DFT results

LaInSiSn [Pmmm] was studied in r2SCAN, where its formation energy equals -0.4 eV per atom.
Within PBEsol, InGa₃PSb₂As [Pmm2] is found to have a bulk modulus of 58 GPa.
SrCa₂NSb [P4/mmm] was studied in PBEsol, where its bulk modulus equals 58 GPa.
KRbAuBr₃F [Pm] was studied in PBEsol, where its theoretical band gap equals 0.0 eV.
WGe₅C₆ [C222] (pressure: 3 GPa) was studied in HSEsol, where its density of states within about 0.4 eV of the Fermi level equals 0.263 states/eV per atom.
MgZn₃TeS₂Se [Amm2] was studied in SevenNet-l3i5 (machine-learned potential), where its shear modulus (Hill average) equals 18.68 GPa, its Young's modulus (Hill average) equals 50.14 GPa, its highest zone-centre vibration of the computed cell equals 349.9 cm⁻¹, its energy of mixing from MgZn3S3Se and MgZn3Te3Se in the Amm2 structure equals 56.17 meV/atom, its Poisson's ratio (Hill average) equals 0.342 and its longitudinal speed of sound in a polycrystal equals 4.293 km/s.
Within HSE06, TiVZn₄ [P4/mmm] is found to have a density of states within about 0.2 eV of the Fermi level of 0.410 states/eV per atom, a shear modulus (Hill average) of 63.05 GPa, a Young's modulus (Hill average) of 159.4 GPa, an elastic constant C11 of 196.8 GPa, an elastic constant C12 of 62.11 GPa and an elastic constant C13 of 88.47 GPa.
Ta₂TiNi [P4mm] (keeping the Zr₂TiNi lattice) was studied in r2SCAN, where its density of states within about 0.2 eV of the Fermi level equals 0.782 states/eV per atom, its mean Fermi velocity equals 3.224 10⁵ m/s, its Drude plasma energy (mean over directions) equals 3.818 eV, its Drude plasma energy (in the basal plane) equals 4.200 eV, its Drude plasma energy (along c) equals 2.907 eV and its resistivity times mean free path, ρλ (mean over directions) equals 12.69 10⁻¹⁶ Ω m².
Within BEEF-vdW, CoCu7 [Fmmm] is found to have a volume of 12 Å³ per atom.
Within r2SCAN, Zn₃BN₃ [P4/mmm] is found to have a formation energy of -0.1 eV per atom.
BaTeF₆ [C2/m] was studied in PBEsol, where its volume equals 25 Å³ per atom. As measured, BaTeF6 (Fdd2) has a volume of 16.11 Å³/atom (diffraction).
Hf₂SnS₄Se₂ [Cm] was studied in rVV10, where its bulk modulus equals 35 GPa.
Within r2SCAN, KLiCdO₂ [P3m1] is found to have a mean electronic relative permittivity of 3.647 and a long-wavelength refractive index (mean over directions) of 1.910.
Within r2SCAN, YScCu₆ [P4/mmm] (keeping the YScZn₆ lattice) is found to have a mean distance to the nearest neighbour of 2.736 Å and a mean distance from the Cu site to its first shell of neighbours of 2.956 Å.
Within PBEsol, TiGe [Pnma] (keeping the TiSi lattice) (remark: doubtful) is found to have an electron-phonon coupling constant λ of 0.089 and an electrons' mean free path at 300 K of 19.96 nm.
cubic SrRuO3 [Pm-3m] was studied in r2SCAN, where its lattice constant a equals 3.938 Å, its density equals 6.434 g/cm³, its mean distance to the nearest neighbour equals 2.132 Å and its mean distance from Ru to its 6 nearest neighbours equals 1.969 Å. Measurements on SrRuO3 (orthorhombic, Pnma) find a density of 6.484 g/cm³.
Within r2SCAN, Co₅Si [Cmmm] (remark: doubtful) is found to have a bulk modulus of 183 GPa.
Within PET-MAD-S 1.6+D3(BJ) (machine-learned potential), BaSrS₂O₈ [R3̄] is found to have a lowest optical phonon at the zone centre (negative if imaginary) of 76.67 cm⁻¹.
Within optB88-vdW, half-Heusler HfPtGe (under uniaxial strain of +1.2% in the [001] direction) is found to have a lowest optical phonon at the zone centre (negative if imaginary) of 167.8 cm⁻¹.
CoNiAgIr [Pmm2] (under uniaxial strain of -1% in the [010] direction) was studied in SevenNet-l3i5 (machine-learned potential) (remark: without LO-TO splitting), where its highest zone-center phonon frequency equals 268 cm⁻¹.
ScZrRh2 [Fm-3m] was studied in HSE06, where its volume equals 17 Å³ per atom.
Within optB88-vdW, AlCl₃ [R3̄] is found to have a volume of 22 Å³ per atom. Measurements on AlCl3 (C2/m) find a volume of 22.09 Å³/atom (diffraction).
MgYCu2 [Fm-3m] (on the lattice of MgScCu2) was studied in LDA, where its density of states within about 0.2 eV of the Fermi level equals 0.724 states/eV per atom and its mean Fermi velocity equals 4.781 10⁵ m/s.
Within PBEsol, AuHg₂InTe₄ [I4̄2m] is found to have a volume of 34 Å³ per atom.